In2Te3 (Imm2)
functional: DFT (LDA)
V/N: 34.3 A^3/atom
expt.: In2Te3 (F-43m): volume 35.18 Å³/atom (diffraction)

S4WZr (C2)
functional: MACE-MPA-0 (machine-learned potential)
V/N: 27.6 A^3/atom

Ge3Si3Sr10 (F222), -1.5% biaxial strain in the (100) plane
functional: PET-OMAD-S (machine-learned potential)
V/N: 30.7 A^3/atom

BiO6ScTi2 (R3)
functional: MACE-MPA-0 (machine-learned potential)
V/N: 12.1 A^3/atom

SiTi (Cmmm), started as Cmmm
functional: PET-OMat-S (machine-learned potential)
V/N: 14.6 A^3/atom

TlGaS2 (P-6m2)
functional: PET-OMAD-S+D3(BJ) (machine-learned potential)
V/N: 22.9 A^3/atom

O3PbZr (Amm2)
functional: DFT-PBEsol
V/N: 14.4 A^3/atom
expt.: volume 14.36 Å³/atom (diffraction)

As3Ga3PSb (Pm)
functional: DFT-PBEsol
V/N: 22.7 A^3/atom

Al2GaInO6 (R3), -2.4% biaxial strain in the (0001) plane
functional: MACE-MPA-0 (machine-learned potential)
V/N: 9.7 A^3/atom

Fe2PtPd (I4/mmm)
functional: PET-OMat-S (machine-learned potential)
V/N: 13.9 A^3/atom

AsLiMn (P4/nmm), +1% biaxial strain in the (001) plane
functional: DFT-PBEsol
V/N: 17.0 A^3/atom
expt.: unstrained AsLiMn (P4/nmm): volume 18.72 Å³/atom (diffraction)

O2V (I4/mmm)
functional: DFT-PBE
V/N: 11.3 A^3/atom
expt.: O2V (P21/c): volume 9.79 Å³/atom (diffraction)

Ga5InN6 (R3)
functional: DFT-r2SCAN
V/N: 12.0 A^3/atom

rhombohedral Sb, -2% biaxial strain in the (10-10) plane
functional: vdW-DF-C09
V/N: 30.1 A^3/atom
expt.: unstrained Sb (R-3m): volume 30.20 Å³/atom (diffraction)

GaN4Sr2V (P4mm)
functional: DFT-PBEsol
V/N: 13.7 A^3/atom

K2NiF4-type O4RuSr2, -1.5% biaxial strain in the (001) plane
functional: CHGNet 0.3.0 (machine-learned potential)
V/N: 13.9 A^3/atom
expt.: unstrained O4RuSr2 (I4/mmm): volume 13.55 Å³/atom (100 K, diffraction)

Pb2STe (R-3m)
functional: DFT-PBE
V/N: 31.0 A^3/atom

BaNiAuAl2 (P4/nmm)
functional: DFT-PBE
V/N: 21.3 A^3/atom

L12 Fe3Pt (Pm-3m), at 3 GPa
functional: MEAM (force field)
V/N: 12.4 A^3/atom
expt.: Fe3Pt (Pm-3m) at ambient pressure: volume 12.97 Å³/atom (diffraction)

H2KLiS2 (P-4m2), at 8 GPa
functional: DFT-PBEsol
V/N: 14.4 A^3/atom

AlGaIn6N8 (P3m1), -4.5% uniaxial strain along [0001]
functional: PET-OMat-S (machine-learned potential)
V/N: 14.4 A^3/atom

Au2P2Si (Cmcm), at 4.5 GPa
functional: PET-OMAD-S (machine-learned potential)
V/N: 18.2 A^3/atom

NiSi2 (Fm-3m), at 12 GPa
functional: DFT-PBE
V/N: 12.5 A^3/atom
expt.: NiSi2 (Fm-3m) at ambient pressure: volume 13.17 Å³/atom (diffraction)

BaGeTi (P4/nmm)
functional: SevenNet-l3i5 (machine-learned potential)
V/N: 31.0 A^3/atom

Re3S4TaTe4 (R3m)
functional: PET-MAD-S 1.6 (machine-learned potential)
V/N: 22.0 A^3/atom

HfSe2 (P21/c), -1% biaxial strain in the (100) plane
functional: DFT-r2SCAN
V/N: 23.0 A^3/atom

MgCdCu2O4 (Pm)
functional: PET-OMat-S (machine-learned potential)
V/N: 12.8 A^3/atom

Sn4S7Se (Cm), +2% uniaxial strain along [001]
functional: DFT (LDA)
V/N: 22.0 A^3/atom

rock-salt AgCl (Fm-3m), started as rocksalt
functional: DFT-PBEsol
V/N: 20.4 A^3/atom
expt.: volume 21.33 Å³/atom (diffraction)

HfO8Ti2Zr (Pm)
functional: DFT-PBEsol
V/N: 18.7 A^3/atom

CoNi3Pb3Si (Pm)
functional: DFT-PBEsol
V/N: 16.7 A^3/atom

CCr2NNb2 (P4mm)
functional: DFT-PBEsol
V/N: 11.1 A^3/atom